Crystal, Symmetry, Theory, Calculated VBM–CBM gap [eV], experiment
CsBaSiTe₃, C2/m, HSE, 2.68, -
α-GeSe, Pnma, HSE, 1.38, "band gap 1.14 eV (orthorhombic, single crystal)"